crystal	symmetry	case	theory	result	measured
BaCo2As2	I4/mmm, No. 139	+4.5% (001) biaxial strain	PBE	calculated energy gap 0.00 eV	unstrained BaCo2As2 (I4/mmm): band gap = 0 eV (metallic, no gap)
LuScSi2O7	C2, No. 5	+3.6% (100) biaxial strain	MACE-MPA-0 (machine-learned potential)	strain energy E_s 22.95 meV/atom; avg. in-plane stress (+ = tension) 8.271 GPa	-
VHfTaS6	P3m1, No. 156	uniaxial strain ε = -1% along [1-100]	PBE+D3(BJ)	c 16.97 Å; theoretical density 5.956 g/cm3; ⟨d_NN⟩ 2.446 Å; minimum first-shell distance around V 2.375 Å; longest V–neighbour distance in the first coordination sphere 2.389 Å; avg. transverse strain ε_T 0.180 %	-
LiInC12	P6/mmm	-	PBE	cell length a 4.291 Å	-
rock-salt AgF	-	+1.5% (001) biaxial strain	PET-MAD-S 1.6 (machine-learned potential)	strain energy E_s 1.441 meV/atom; avg. in-plane stress (+ = tension) 0.915 GPa	-
ScGa2Y3N6	Cm, No. 8	same cell size and shape as ScGa2In3N6	PBEsol	low-frequency dielectric constant 12.9	-
Cu3Cr2NiO6	C2/m, No. 12	-	r2SCAN	magnetic moment per atom 0.58 Bohr magnetons per atom	-
Na3As-type Rb3As	P63/mmc, No. 194	-	PBE	cell length a 6.174 Å; c 10.89 Å; theoretical density 3.062 g/cm3; ⟨d_NN⟩ 3.569 Å; minimum first-shell distance around Rb 3.565 Å; longest Rb–neighbour distance in the first coordination sphere 4.025 Å	a = 6.05, c = 10.73 Å (powder, X-ray diffraction)